Simulation summary

CuAlS2 (copper aluminum sulfide) in P6_3/mmc, #194 / DSH / calculated direct band gap 3.339 eV; vs lab value: CuAlS2 (I-42d): band gap = 3.55 eV (as the free exciton's energy, at 10 or 77 K, by photoluminescence, on a single crystal)
CuRu4Nb3 in I4/mmm, #139, ε_biax = -1.2% in the (001) plane / r²SCAN / volume 14.8 Å³ per atom
SnCuLa3Se7 in P6_3, #173, -4.5% axial strain in the [11-20] direction / GGA-PBEsol / volume 25.1 Å³ per atom
TiTe3 (titanium tritelluride) in P4/mmm, #123 / r²SCAN (remark: without LO-TO splitting) / maximum zone-center phonon frequency (no LO-TO splitting) 167 1/cm
PbPdF6 in R-3, #148, ε_biax = -2% in the (0001) plane / r²SCAN / lowest Γ-point phonon frequency excluding acoustic modes (imaginary reported as negative) 85.53 1/cm / average electronic part of the relative permittivity 3.557 / direction-averaged n(0) 1.886
ZnAu2Ag3 in P4/mmm, #123 / HSE / calculated band gap 0.00 eV
ScTaO4 (scandium orthotantalate) in I4_1md, #109, using the IrTaO4 cell parameters / GW (G₀W₀@HSE06) / calculated band gap 5.46 eV
AuTa2 in Fmmm, #69, using the Ta2Pd cell parameters / r²SCAN (remark: without LO-TO splitting) / maximum zone-center phonon frequency (no LO-TO splitting) 200 1/cm